RuCuAl4 [R-3m], (11-20) surface, 4.1 Å film by PBEsol -> specific surface energy 1.53 J/m2
Fe3Co2Ni [Cmmm], V_Co^{×}, 24-atom supercell, referenced to the pure elements by PET-OMat-S (machine-learned potential) -> defect formation energy 1.41 eV
HfNi2Si2 [I4/mmm] by PBEsol -> density of states N(E) averaged over approximately EF ± 0.4 eV 0.528 states/eV per atom
Au2Ag (11-20) [P-3m1], 4.3 Å thick layer by EAM (force field) -> specific surface energy 1.14 J/m2
corundum-type In2O3 (0001) [R-3c], 12.1 Å thick layer by LDA -> electron affinity (EA) 5.50 eV; vs expt.: In2O3 (Ia-3): electron affinity = 4.3 eV
ReCoSi2 (001) [P21], 9.3 Å thick layer by PBEsol -> specific surface energy 2.73 J/m2
AuAl [P21/m] by MACE-MPA-0 (machine-learned potential) (remark: doubtful) -> formation enthalpy -0.40 eV per atom; vs expt.: AuAl (β): formation enthalpy = -77.4 kJ/mol
SnGeSc2Sb2S8 [C222] by PET-MAD-S 1.6 (machine-learned potential) (remark: doubtful: the cell and its end members may not have kept one structure) -> mixing enthalpy with respect to I-4m2 SnScSbS4 and I-4m2 GeScSbS4 -0.855 meV/atom
ordered Si0.5Ge2.5N4 [Cc], V_Ge^{×} (site 5 of 5), 28-atom host supercell by PBE -> total magnetization of the cell 4 μB, maximum atom-resolved spin moment 1.033 μB
Si3C2Ge [Imm2], N substituting for C, 10% N by r²SCAN+rVV10 -> density of states N(E) averaged over approximately EF ± 0.4 eV 0.085 states/eV per atom
K4ZnP2 [R-3m] by PBE -> mean atomic volume 34.7 A^3/atom; vs expt.: volume = 34.53 Å³/atom (diffraction)
Ga3AlP2As2 (11-20) [R3m], 9.8 Å thick layer by r2SCAN -> electron affinity (EA) 4.37 eV
YNbSi4 (010) [Amm2], 3.7 Å thick layer by PBE -> average nearest-neighbor distance 2.464 Å, slab thickness between the outermost nuclei 4.875 Å, minimum atomic pair distance r_min 2.328 Å
Ga2AlAs3 [P3m1], Cd_Ga (site 3 of 4), site fraction 1/12 by PBE -> lattice parameter a 4.063 Å, lattice parameter c 20.20 Å, average nearest-neighbor distance at the 4-coordinate dopant site 2.616 Å, atomic volume change ΔΩ/Ω0 0.954 %
ordered InSe0.75S0.25, sheet by LAK (remark: doubtful) -> electron affinity (EA) 4.03 eV
D022 NbAl3, Hf_Nb, site fraction 1/9 by PBE (remark: doubtful: it includes the strain energy of another functional's geometry) -> substitution energy E_sub 0.29 eV
O3-type NaCrS2, P_S, site fraction 1/14 by r2SCAN -> lattice parameter a 3.595 Å, lattice parameter c 19.22 Å, average nearest-neighbor distance at the 3-coordinate dopant site 2.358 Å, atomic volume change ΔΩ/Ω0 0.383 %
Al3InSe4 [P1] by r²SCAN+D4 -> calculated bandgap 1.65 eV
Pt3Ni3Ge2Si [Pm] by r2SCAN (remark: doubtful: it includes the strain energy of another functional's geometry) -> formation enthalpy -0.42 eV per atom
GeSi3 [P-4m2], P substituting for Si (next to 4 Si), 1 in 24 by PBEsol -> lattice parameter a 3.867 Å, lattice parameter c 5.473 Å, average nearest-neighbor distance at the 4-coordinate dopant site 2.337 Å, atomic volume change ΔΩ/Ω0 -0.843 %
Hf2TiSe6 [P-3m1] by PBE+D3(BJ) (remark: doubtful) -> density of states N(E) averaged over approximately EF ± 0.4 eV 0.202 states/eV per atom
GaB3P4 [P-43m] by PBEsol -> GH 112.4 GPa, Hill-averaged Young's modulus 265.7 GPa, maximum phonon frequency at Γ (simulation cell) 710.4 1/cm, mixing enthalpy with respect to F-43m GaP and F-43m BP 208.2 meV/atom, Poisson's ratio (Voigt–Reuss–Hill average) 0.182, empirical-model Hv 16.98 GPa
InGaAl2P4 [Pm] by PBE -> calculated bandgap 1.31 eV
ordered Mo0.875W0.125 [Im-3m], Ta_W, site fraction 1/4 by PBEsol -> lattice parameter a 6.270 Å, average nearest-neighbor distance at the 8-coordinate dopant site 2.734 Å, atomic volume change ΔΩ/Ω0 0.342 %
HfTa2Nb3N6 [Pm], V_N^{×} (next to 3 Nb and 3 Ta), 24-atom supercell, referenced to the pure elements by PET-OMat-S (machine-learned potential) -> defect formation energy 2.11 eV
Bi2S3, sheet by LDA -> electron affinity (EA) 5.59 eV
HfMoO5 [Pmn21], (100) surface, 3.8 Å film by PBEsol -> specific surface energy 0.40 J/m2
Zn2STe [R3m], (11-20) surface, 4.0 Å film by HSE06@PBE -> electron affinity (EA) 2.76 eV
Ga2Al2As3Sb [R3m], (11-20) surface, 10.4 Å film by PET-OMat-S (machine-learned potential) -> specific surface energy 0.53 J/m2
ferroelectric LiNbO3 (11-20) [R3c], 5.1 Å thick layer by PBEsol -> ionisation energy 6.37 eV
Heusler Co2MnGa, V_Co^{×}, 32-atom host supercell by PBEsol (remark: doubtful) -> total magnetization of the cell 31.52 μB
Mg4I5Br3 [Cm] by PBE+D3(BJ) (remark: doubtful) -> orientationally averaged effective hole mass (harmonic average) 0.745 m0